Calculated properties

tetragonal zircon BiVO4 (space group I41/amd) was studied in PBE0, where its volume equals 14.3 Å³/atom. As measured, it has a volume of 14.63 Å³/atom (diffraction).
Within DFT (LDA), NaAgC2 (space group P-6m2) is found to have a volume of 20.2 Å³/atom.
Within DFT-HSE06, rhombohedral Cd5Se3Te2 (space group R3m) (+1.5% [0001] uniaxial strain, lateral dimensions fixed) is found to have a mean distance to the nearest neighbour of 2.710 Å, a shortest distance from Se to its first shell of neighbours of 2.674 Å and a longest distance from Se to its first shell of neighbours of 2.712 Å.
Within DFT-HSE06, hexagonal CaYB4 (space group P6/mmm) is found to have a bulk modulus of 145 GPa.